Simulation summary

Compound & Symmetry & Case & Functional & Result & experimental value \\
\hline
orthorhombic TiSiO$_4$ & Cmmm & - & r2SCAN & directional harmonic mean hole mass ⟨1/m$_h$*⟩⁻¹ 1.729 m₀ & - \\
hexagonal AlN & P-6m2 & at a pressure of 3 GPa & vdW-DF-C09 & mean atomic volume 9 Å3/atom & AlN (P63mc) at ambient pressure: volume = 10.43 Å³/atom (diffraction) \\
orthorhombic SiGe & Imm2 & (010)-plane biaxial strain: -0.5% & Tersoff (force field) & ΔE vs. the undeformed cell 0.641 meV per atom; mean in-plane stress σ$_∥$ (positive = tensile) -0.974 GPa & - \\
Ge3As4 & P31c & - & r2SCAN & formation energy per atom 0.1 eV atom⁻¹ & - \\
AgSi3 & P63/mmc & - & PBEsol & density ρ 5.098 g cm⁻³; average nearest-neighbor distance ⟨d$_{NN}$⟩ 2.711 Å; lattice constant a 5.578 Å; unit cell dimension c 4.644 Å; average of the 12 shortest interatomic distances from the Si site 2.802 Å & - \\
rhombohedral NbS$_2$ & R3m & at a pressure of 8 GPa & optB88-vdW & N(E) within ~0.2 eV of E$_F$ 0.864 states/eV per atom; avg. Fermi velocity v$_F$ 2.556 10⁵ m/s & - \\
orthorhombic Ta$_2$AsP & Imm2 & ε_[010] = +1.5%, uniaxial & PBE & ΔE vs. the undeformed cell 2.318 meV per atom; applied uniaxial stress (σ > 0 for tension) 3.024 GPa & - \\
trigonal WTaSe$_2$Te$_2$ & P3m1 & at a pressure of 4 GPa & rev-vdW-DF2 & mean atomic volume 22 Å3/atom & - \\
tetragonal BaNi$_2$As$_2$ & - & - & PBE & mean atomic volume 20 Å3/atom & - \\
TiO2 & P6222 & - & r²SCAN+D3(BJ) & calculated lowest direct band-gap energy E$_{dir}$ 4.030 eV & TiO2 (anatase, I41/amd): smallest direct gap = 3.5 eV \\
trigonal AgCo$_2$ & P-3m1 & at the lattice parameters of RhCo$_2$ & PBE & average nearest-neighbor distance ⟨d$_{NN}$⟩ 2.435 Å; average of the 12 shortest interatomic distances from the Ag site 2.644 Å & - \\
rhombohedral CaGeS$_2$ & R-3m & - & SevenNet-0 (machine-learned potential) & mean atomic volume 22 Å3/atom & - \\
orthorhombic K$_4$HfCO$_6$ & Imm2 & - & LDA & calculated lowest direct band-gap energy E$_{dir}$ 3.304 eV & - \\
cubic Be$_4$ReGa & F-43m & - & MACE-MPA-0 (machine-learned potential) & Voigt–Reuss–Hill shear modulus 74.26 GPa; Young's modulus (Voigt–Reuss–Hill average) 201.2 GPa; elastic stiffness constant C$_{11}$ 326.1 GPa; elastic stiffness constant C$_{12}$ 183.4 GPa; elastic stiffness constant C$_{44}$ 76.29 GPa & - \\
β-Co & - & - & r2SCAN & N(E) within ~0.2 eV of E$_F$ 0.642 states/eV per atom; avg. Fermi velocity v$_F$ 5.466 10⁵ m/s; spin polarization P close to the Fermi level -60.40 %; Voigt–Reuss–Hill shear modulus 110.0 GPa; Young's modulus (Voigt–Reuss–Hill average) 281.5 GPa; elastic stiffness constant C$_{11}$ 288.7 GPa & Young's modulus = 199.7 GPa (β (fcc), 298 K), C11 = 225 GPa (298 K); Co (P63/mmc): shear modulus = 75 GPa \\
Sc7InN8 & C2/m & +2.25% uniaxial strain along [010], other dimensions held & PBE & directional harmonic mean hole mass ⟨1/m$_h$*⟩⁻¹ 0.388 m₀; ΔE vs. the undeformed cell 5.799 meV per atom; applied uniaxial stress (σ > 0 for tension) 7.005 GPa & - \\
trigonal CdHgSSe & P3m1 & ε_[0001] = +0.8%, uniaxial & MACE-MPA-0 (machine-learned potential) & softest optical mode frequency at q = 0 (negative if unstable) 28.91 1/cm & - \\
orthorhombic BaCu$_2$SnSe$_4$ & Ama2 & under biaxial strain of -3% in the (001) plane, other dimensions fixed & PBE & average nearest-neighbor distance ⟨d$_{NN}$⟩ 2.562 Å; minimum distance from Sn to its nearest neighbors 2.572 Å; longest Sn–X distance (X = first-shell neighbor) 2.591 Å & - \\
WMoS$_4$ & - & atomically thin sheet, in-plane strain: +1.5%, biaxial & HSE06 & electron affinity χ 4.3 eV & - \\
SrSnO3 & Imma & - & r2SCAN & formation energy per atom -2.5 eV atom⁻¹ & - \\
rhombohedral PbBi$_2$HfO$_6$ & R32 & at a pressure of 6 GPa & mBJ & average electron effective mass 1.65 m₀ & - \\
rhombohedral RuNiSi$_4$ & R-3m & at a pressure of 6 GPa & AM05 & mean atomic volume 13 Å3/atom & - \\
α-NiS & P63/mmc & - & revPBE & N(E) within ~0.2 eV of E$_F$ 0.695 states/eV per atom; avg. Fermi velocity v$_F$ 3.184 10⁵ m/s & - \\
hexagonal Hf$_6$NiSb$_2$ & P-62m & - & PET-OMat-S (machine-learned potential) & mean atomic volume 21 Å3/atom & - \\
monoclinic Al$_4$As$_3$Sb & Cm & - & SevenNet-0+D3(BJ) (machine-learned potential) & bulk modulus B$_0$ 67 GPa & - \\
hexagonal NbWS$_4$ & P-6m2 & (0001)-plane biaxial strain: -1.6% & rev-vdW-DF2 & lattice strain perpendicular to the (0001) planes 0.468 % & - \\
LiV2O4 & Fd-3m & -1.5% uniaxial strain along [001] & PBEsol & mean atomic volume 10 Å3/atom & unstrained LiV2O4 (Fd-3m): volume = 10.00 Å³/atom (295 K, diffraction) \\
SnAl7 & P4/mmm & on the lattice of GaAl7 & PBEsol & bulk modulus B$_0$ 102 GPa & - \\
Cs3RbCl4 & Cmmm & - & PBE & longest Rb–X distance (X = first-shell neighbor) 3.546 Å & - \\
Cu2NiSe3 & P-6m2 & at 4.5 GPa & PBE & relative volume change -5.505 % & - \\
trigonal InNbC$_2$ & P3m1 & P3m1 ordered phase, 38% dissimilar pairs & MACE-MPA-0 (machine-learned potential) & mean atomic volume 15 Å3/atom & - \\
monoclinic MgZnSn$_2$O$_6$ & Pm & ε_[010] = +0.5%, uniaxial & PBEsol & mean atomic volume 12 Å3/atom & - \\